DFT results

* Ru3Co2Ni [P4/mmm]: DFT-PBE average DOS within approximately ±0.2 eV of the Fermi level 1.512 states/eV per atom, degree of spin polarisation around E_F -30.29 %, highest spin magnetic moment among all atomic sites 1.474 Bohr magnetons
* VZrC2 [No. 166], -2.4% uniaxial strain along [11-20]: DFT-PBE cell length c 15.43 Å, mass density 6.391 g/cm^3, mean distance to the closest neighbouring atom 2.163 Å, smallest first-neighbour distance of carbon 2.121 Å, maximum first-shell bond length around carbon 2.305 Å, average transverse strain 0.547 %
* Al2BiYO6 [No. 164], on the lattice of LaBiAl2O6: DFT-PBEsol computed E_g (direct) 2.233 eV
* ordered Ba0.5Ca0.5Hf0.5Zr0.5O3 [No. 82], +1% biaxial strain in the (100) plane: MACE-MPA-0 (machine-learned potential) energy relative to the unstrained structure 2.703 meV per atom, average of the two in-plane principal stresses (tension taken as positive) 2.995 GPa
* AlGaYN3 [No. 8]: DFT-PBE computed E_g (direct) 2.568 eV
* BiPb11 [No. 25], +1.6% uniaxial strain along [001]: optB88-vdW (remark: doubtful) average DOS within approximately ±0.4 eV of the Fermi level 0.526 states/eV per atom
* α-W, -4.5% biaxial strain in the (001) plane: DFT-r2SCAN average DOS within approximately ±0.2 eV of the Fermi level 0.457 states/eV per atom, average v_F 8.793 10⁵ m/s, energy relative to the unstrained structure 134.5 meV per atom, average of the two in-plane principal stresses (tension taken as positive) -31.44 GPa
* InNaO2 [No. 166], +0.8% biaxial strain in the (0001) plane: revPBE+D3 (remark: doubtful) hole eff. mass (directional harmonic avg.) 2.401 m_0
* AlCd3Pt3As [No. 25]: SevenNet-0 (machine-learned potential) volume 18.1 Å³ per atom
* Si2CGe [P3m1]: optB86b-vdW computed band gap 0.00 eV
* ordered Sn0.375Si0.125Ge0.5 [No. 215], +1.6% biaxial strain in the (001) plane, other dimensions held: DFT-PBE mean distance to the closest neighbouring atom 2.583 Å, smallest first-neighbour distance of silicon 2.516 Å, maximum first-shell bond length around silicon 2.516 Å
* Sn2Ag3Ni3 [No. 6]: DFT (LDA) volume 14.9 Å³ per atom
* AgCs2SbCl6 double perovskite [No. 225], +3% biaxial strain in the (001) plane: HSE06@PBE computed E_g (direct) 3.267 eV
* BN [No. 216]: DFT (LDA) ν_VRH 0.117, Vickers hardness (empirical model) 61.19 GPa, polycrystalline longitudinal sound velocity 16.15 km s⁻¹, polycrystalline shear wave velocity 10.63 km s⁻¹, θ_D^el 1935 K [experimental value: Poisson's ratio = 0.12 (cubic), Knoop hardness = 4700 kgf/mm² (cubic, HK 50), longitudinal speed of sound = 16 km/s (zinc blende, orientational average, inelastic X-ray scattering), transverse speed of sound = 11200 m/s (zinc blende, orientational average, inelastic X-ray scattering), Debye temperature = 1700 K (zincblende, derived from infrared spectrum, infrared spectroscopy)]
* CdSnO2 [No. 99], on the lattice of SnGeO2: mBJ hole eff. mass (directional harmonic avg.) 1.371 m_0
* EuSiSb2 [P3m1]: DFT-PBEsol net spin moment 1.95 μ_B/atom
* niningerite (MgS), +1.8% shear strain between [001] and [110]: PET-MAD-S 1.6 (machine-learned potential) energy relative to the unstrained structure 0.968 meV per atom, τ 1.000 GPa
* TiSn3S2Se6 [P3m1], at 1.5 GPa: PBE0 (remark: doubtful: the step to a band edge, which was taken from another method's bands, may not hold here) computed E_g (direct) 1.574 eV
* PtTiMo6 [No. 200]: PET-OMAD-S (machine-learned potential) E_f -0.10 eV per atom
* TaSi5Ge6 [No. 5]: DFT-PBE (remark: doubtful) average DOS within approximately ±0.4 eV of the Fermi level 0.296 states/eV per atom
* SrTaNb2O6 [Amm2], +1.6% uniaxial strain along [001]: DFT (LDA) average DOS within approximately ±0.2 eV of the Fermi level 0.308 states/eV per atom, energy relative to the unstrained structure 2.602 meV per atom, σ (uniaxial, tension positive) 4.507 GPa
* LiPdCrF6 [P-31c]: DFT-r2SCAN net spin moment 0.11 μ_B/atom
* MgSnO2 [P21/m]: r2SCAN+D3(BJ) E_f -2.04 eV per atom
* cattierite (CoS2), at 4.5 GPa: DFT-PBEsol volume 12.6 Å³ per atom [experimental value: CoS2 (Pa-3) at ambient pressure: volume = 14.16 Å³/atom (295 K, diffraction)]
* ordered In0.5Ga0.25Al0.25N [No. 8], +2.25% uniaxial strain along [100]: DFT-PBE computed E_g (direct) 0.638 eV
* L21 InAu2Lu: LDA (VWN) average DOS within approximately ±0.2 eV of the Fermi level 0.422 states/eV per atom, average v_F 9.036 10⁵ m/s
* ordered Sn0.5Ge0.5O2 [No. 30], -3% biaxial strain in the (001) plane: DFT-r2SCAN (remark: doubtful) hole eff. mass (directional harmonic avg.) 3.311 m_0
* In2Al2S5O [C2], -1% uniaxial strain along [100]: PET-OMAD-S+D3(BJ) (machine-learned potential) volume 17.2 Å³ per atom
* FeSi [No. 216]: revPBE average DOS within approximately ±0.2 eV of the Fermi level 1.518 states/eV per atom, average v_F 1.988 10⁵ m/s, degree of spin polarisation around E_F -69.91 %, highest spin magnetic moment among all atomic sites 1.073 Bohr magnetons
* ordered Ba0.5Sr0.5HfO3 [No. 123]: DFT-PBEsol E_f -3.50 eV per atom
* HfMoS4 [P-6m2]: PBE+D3(BJ) (remark: doubtful) average DOS within approximately ±0.2 eV of the Fermi level 0.138 states/eV per atom
* kesterite Cu2ZnSnSe4 [I-4], +3% biaxial strain in the (100) plane: SevenNet-0 (machine-learned potential) energy relative to the unstrained structure 5.929 meV per atom, average of the two in-plane principal stresses (tension taken as positive) 1.312 GPa